Simulation summary

Within r2SCAN meta-GGA, cubic BaSnO3 [Pm-3m] is found to have a theoretical energy band gap of 1.56 eV. In the lab, it shows a band gap of 3.1 eV (perovskite).

Bi$_{4}$MgS$_{7}$ [No. 164] was studied in HSE06 hybrid DFT, where its theoretical energy band gap equals 1.39 eV.

Within r2SCAN meta-GGA, MoGe$_{2}$ (molybdenum digermanide) [No. 180] is found to have a theoretical energy band gap of 0.00 eV. Measurements on MoGe2 (phase not stated) find a band gap of 0 eV (metallic, no gap).

Within r²SCAN0, CsYHf$_{2}$O$_{6}$ [No. 81] is found to have a theoretical energy band gap of 5.60 eV.

NaCuAl2Te4 [Pc] was studied in DD-RSH-CAM with spin-orbit coupling, where its theoretical energy band gap equals 2.67 eV.

Within HSE06 hybrid DFT, Ca$_{2}$InGa$_{2}$GeSi$_{2}$O$_{12}$F [No. 11] is found to have a theoretical energy band gap of 5.21 eV.

SrSnN2 [R-3m] was studied in HSE06 hybrid DFT, where its theoretical energy band gap equals 2.24 eV.

HgAs4 [P212121] was studied in HSE06 hybrid DFT, where its theoretical energy band gap equals 1.12 eV.

Pt7I8Br6 [P1] was studied in r2SCAN meta-GGA, where its theoretical energy band gap equals 0.00 eV.

NiGe2O6 [P42/mnm] was studied in r2SCAN meta-GGA, where its theoretical energy band gap equals 0.32 eV.

Within r²SCAN+rVV10, Cs2CdSnSe4 [C2/c] is found to have a theoretical energy band gap of 1.34 eV.

Within HSE06 hybrid DFT, Bi2NOF11 [P1] is found to have a theoretical energy band gap of 4.53 eV.

Within HSE06 hybrid DFT, Li$_{5}$Zn$_{2}$Ni$_{3}$In$_{5}$O$_{15}$ [No. 63] is found to have a theoretical energy band gap of 2.87 eV.

Within DD-RSH-CAM with spin-orbit coupling, ZnBe$_{2}$O$_{3}$ [No. 119] is found to have a theoretical energy band gap of 6.88 eV.

Within r²SCAN+D4, ThTe5 [Cmcm] (remark: without spin-orbit coupling) is found to have a theoretical energy band gap of 0.00 eV.

LiBaMnBi$_{3}$ [No. 129] was studied in r²SCAN+rVV10, where its theoretical energy band gap equals 0.00 eV.

Within HSEsol, Be$_{5}$Sb$_{2}$SiTe$_{4}$ [No. 115] is found to have a theoretical energy band gap of 1.65 eV.

Within HSE06 hybrid DFT, CuAsTeSe [No. 12] is found to have a theoretical energy band gap of 0.48 eV.

Within HSE06 hybrid DFT, Sr$_{4}$SnTe$_{5}$ [No. 12] is found to have a theoretical energy band gap of 2.37 eV.

PbV2O6 [C2/m] was studied in r²SCANh, where its theoretical energy band gap equals 3.00 eV. Measurements on PbV2O6 (Pnma) find a band gap of 2.6 eV.

Within HSE06 hybrid DFT, BeBr2 [P42/nmc] is found to have a theoretical energy band gap of 5.30 eV.

Within HSE06 hybrid DFT, ordered In$_{0.25}$Al$_{0.75}$N [No. 186] is found to have a theoretical energy band gap of 3.99 eV.

Ta4Fe5Sb4 [P-43m] was studied in r2SCAN meta-GGA (remark: without spin-orbit coupling), where its theoretical energy band gap equals 0.06 eV.

TlBiSe$_{2}$ (thallium bismuth selenide) [No. 166] was studied in HSE06 hybrid DFT, where its theoretical energy band gap equals 0.50 eV.

ordered Ga$_{0.2}$Al$_{0.8}$Sb [No. 44] was studied in G0W0 with spin-orbit coupling, where its theoretical energy band gap equals 1.57 eV. Experiment gives Ga0.2Al0.8Sb (alloy, F-43m) a band gap of 1.49 eV (300 K, cast ingot, p-type 8.6e17 to 2.8e18 cm-3, optical).

Be$_{5}$CO$_{5}$ [No. 44] was studied in DD-r²SCANH, where its theoretical energy band gap equals 5.09 eV.

NaGeB$_{3}$ [No. 166] was studied in DD-r²SCANH with spin-orbit coupling, where its theoretical energy band gap equals 3.55 eV.

TlCr$_{3}$V$_{2}$S$_{8}$ [No. 8] was studied in HSE06 hybrid DFT, where its theoretical energy band gap equals 1.66 eV.

Within HSE06 hybrid DFT, MgGa$_{2}$SiAs$_{4}$ [No. 17] is found to have a theoretical energy band gap of 1.34 eV.

SrLu$_{3}$AlSiO$_{9}$ [No. 14] was studied in HSE06 hybrid DFT, where its theoretical energy band gap equals 5.91 eV.

Mg$_{2}$IrTcO$_{6}$ [No. 7] was studied in r2SCAN meta-GGA, where its theoretical energy band gap equals 0.00 eV.

Within vdW-DF-cx, In$_{2}$MoS$_{2}$ [No. 194] is found to have a theoretical energy band gap of 0.00 eV.